First-principles data

r2SCANh gives a neutral In-on-Al antisite defect (In_{Al}) (next to 3 P and 1 Sb) in InAlPSb (space group R3m) (cell size N_atoms = 32) a computed largest energy gap near the Fermi level of 0.367 eV and a computed energy gap between occupied and unoccupied states of 0.367 eV.

DFT-HSE06 gives Br substituting for F in K2TlGaF6 (space group R-3) (1 in 18) a computed largest energy gap near the Fermi level of 5.600 eV and a computed energy gap between occupied and unoccupied states of 5.600 eV.

B3LYP gives K5AuP2 (space group P6_3/mmc) a computed largest energy gap near the Fermi level of 1.577 eV and a computed energy gap between occupied and unoccupied states of 1.577 eV.

DFT-HSE06 gives MgZn5S3Te3 (space group P3m1) a computed largest energy gap near the Fermi level of 1.432 eV and a computed energy gap between occupied and unoccupied states of 1.432 eV.

DFT-r2SCAN gives Ge on the P site (Ge_{P}) in Mg2Si2PAs3 (space group C2) (1-in-4 replacement) a computed largest energy gap near the Fermi level of 0.635 eV and a computed energy gap between occupied and unoccupied states of 0.552 eV.

DFT-HSE06 gives Ge on the As site (Ge_{As}) in K2NaInAs2 (space group C2/c) (1-in-8 replacement) a computed largest energy gap near the Fermi level of 0.753 eV, a computed energy gap between occupied and unoccupied states of 0.753 eV, a total spin magnetic moment of the cell of 1 μ_B and a maximum local spin moment of 0.360 μ_B.

DFT-HSE06 predicts that Be8PO7 (space group Cc) (middle pair) has a computed largest energy gap near the Fermi level of 3.959 eV, a computed energy gap between occupied and unoccupied states of 1.859 eV, a total spin magnetic moment of the cell of 2 μ_B and a maximum local spin moment of 0.324 μ_B.

DFT-HSE06 gives a neutral Y vacancy in scheelite-type YVO4 (space group I41/a) (24-atom cell) a computed largest energy gap near the Fermi level of 2.188 eV, a computed energy gap between occupied and unoccupied states of 0.564 eV, a total spin magnetic moment of the cell of 3 μ_B and a maximum local spin moment of 0.461 μ_B. In the lab, undoped YVO4 (I41/amd) shows an optical gap of 4.0 eV (absorption edge, approximate).

DFT-HSE06 gives Se on the As site (Se_{As}) in Ga4PAs2Sb (space group P-42m) (1-in-8 replacement) a computed largest energy gap near the Fermi level of 0.758 eV and a computed energy gap between occupied and unoccupied states of 0.000 eV.

mBEEF predicts that In7GaP3As5 (space group P1) has a computed largest energy gap near the Fermi level of 0.441 eV and a computed energy gap between occupied and unoccupied states of 0.441 eV.

HISS predicts that RbSr2BiO5 (space group Immm) has a computed largest energy gap near the Fermi level of 3.535 eV and a computed energy gap between occupied and unoccupied states of 3.535 eV.

DFT-r2SCAN gives bismuth on the aluminum site in C54 Al₂Ru (1 in 16) a computed largest energy gap near the Fermi level of 0.350 eV and a computed energy gap between occupied and unoccupied states of 0.000 eV. When undoped Al2Ru (Fddd) is measured, the band gap is 0.3 eV (polycrystal, 95% dense, Arrhenius fit of resistivity above 500 K).

evGW0@r2SCAN gives Zn on the Hg site (Zn_{Hg}) in AgHg2AlSe4 (space group I-42m) (1-in-8 replacement) a computed largest energy gap near the Fermi level of 0.756 eV and a computed energy gap between occupied and unoccupied states of 0.756 eV.

DFT-r2SCAN predicts that a neutral Hf vacancy in HfSiO4 (space group I41/amd) (36-atom cell) has a computed largest energy gap near the Fermi level of 4.309 eV and a computed energy gap between occupied and unoccupied states of 0.000 eV. In the lab, undoped HfSiO4 (amorphous) shows a band gap of 6.0 eV.

DFT (LDA) gives Ge on the Be site (Ge_{Be}) in orthorhombic BeSiN2 (space group Pna2_1) (1-in-8 replacement) a computed largest energy gap near the Fermi level of 2.476 eV and a computed energy gap between occupied and unoccupied states of 1.367 eV.

DFT-HSE06 predicts that Tl2PbHfSe4 (space group C2/c) has a computed largest energy gap near the Fermi level of 1.132 eV and a computed energy gap between occupied and unoccupied states of 1.132 eV.

DFT-HSE06 predicts that a neutral vanadium vacancy defect (Va_{V}) in a sheet of MgV2O2F8 (cell size N_atoms = 26) has a computed largest energy gap near the Fermi level of 2.004 eV, a computed energy gap between occupied and unoccupied states of 1.355 eV, a total spin magnetic moment of the cell of 1 μ_B and a maximum local spin moment of 0.468 μ_B.

OFR2 predicts that S on the O site (S_{O}) (site 4 of 4) in BaH2O7Br2 (space group C2/c) (1-in-14 replacement) has a computed largest energy gap near the Fermi level of 2.871 eV and a computed energy gap between occupied and unoccupied states of 2.871 eV.

HISS gives wolframite-type ScTaO4 a computed largest energy gap near the Fermi level of 6.737 eV and a computed energy gap between occupied and unoccupied states of 6.737 eV.

DD-RSH-CAM gives Nb on the Ta site (Nb_{Ta}) in 1:2 ordered perovskite Ba3MgTa2O9 (1-in-6 replacement) a computed largest energy gap near the Fermi level of 6.004 eV and a computed energy gap between occupied and unoccupied states of 6.004 eV.

BLYP predicts that TeS (space group P1) has a computed largest energy gap near the Fermi level of 0.699 eV and a computed energy gap between occupied and unoccupied states of 0.699 eV.

DFT (LDA) predicts that C substituting for S (site 4 of 5) in ZnS (space group Cm) (1 in 20) (remark: doubtful: the moment doesn't fit the electron count, so bands are partly filled on this k-mesh) has a computed largest energy gap near the Fermi level of 1.416 eV and a computed energy gap between occupied and unoccupied states of 0.000 eV. In experiments on undoped ZnS (sphalerite, F-43m), the band gap is 3.6 eV (at Γ).

PBEsol+D3(BJ) predicts that a neutral In-on-Al antisite defect (In_{Al}) in In2AlP3 (space group C222_1) (cell size N_atoms = 24) has a computed largest energy gap near the Fermi level of 1.365 eV and a computed energy gap between occupied and unoccupied states of 1.365 eV.

HSE12s predicts that a neutral Ge vacancy defect (Vac_{Ge}) in PtGeTe (space group P2_13) (cell size N_atoms = 24) has a computed largest energy gap near the Fermi level of 0.383 eV and a computed energy gap between occupied and unoccupied states of 0.383 eV.

DFT-HSE06 gives Pb on the Mn site (Pb_{Mn}) in Rb2MnF5 (space group P4/mmm) (1-in-4 replacement) (remark: doubtful) a computed largest energy gap near the Fermi level of 2.078 eV.

DFT-HSE06 predicts that a neutral O vacancy (site 2 of 2) in Pb2CoTeO6 (space group C2/m) (30-atom cell) has a computed largest energy gap near the Fermi level of 3.356 eV, a computed energy gap between occupied and unoccupied states of 3.356 eV, a total spin magnetic moment of the cell of 9 μ_B and a maximum local spin moment of 2.680 μ_B.

DFT-HSE06 predicts that Sn substituting for Ge in Cs2GeClBr5 (space group I4mm) (1 in 4) has a computed largest energy gap near the Fermi level of 2.348 eV and a computed energy gap between occupied and unoccupied states of 2.185 eV.

DFT-HSE06 gives Au on the Cd site (Au_{Cd}) (site 2 of 2) in ordered Cd0.75Hg0.25Te (space group Pmm2) (1-in-12 replacement) a computed largest energy gap near the Fermi level of 0.820 eV and a computed energy gap between occupied and unoccupied states of 0.000 eV. In the lab, Cd0.75Hg0.25Te (alloy, F-43m) shows an optical gap of 1.03 eV (film, electrodeposited, annealed at 300 C, optical absorption).

DFT-HSE06 predicts that Cl on the S site (Cl_{S}) (6-fold site) in La3NOS2 (space group C2/m) (1-in-8 replacement) has a computed largest energy gap near the Fermi level of 2.716 eV and a computed energy gap between occupied and unoccupied states of 0.000 eV.

DFT (LDA) predicts that a neutral Zn-on-Sn antisite defect (Zn_{Sn}) in CdSnZn2O4 (space group Pm) (cell size N_atoms = 32) (remark: doubtful: a label or description may not fit the structure that was computed) has a computed largest energy gap near the Fermi level of 1.349 eV and a computed energy gap between occupied and unoccupied states of 1.349 eV.

DFT-HSE06 gives Pb on the Na site (Pb_{Na}) (site 2 of 2) in Na2BiInSe4 (space group P2/m) (12.5% Pb doping) a computed largest energy gap near the Fermi level of 1.028 eV and a computed energy gap between occupied and unoccupied states of 0.000 eV.

DD-RSH-CAM gives a neutral Se vacancy defect (Vac_{Se}) (site 4 of 4) in Sn3Ge5Se5Te3 (space group Cm) (cell size N_atoms = 32) a computed largest energy gap near the Fermi level of 0.623 eV and a computed energy gap between occupied and unoccupied states of 0.623 eV.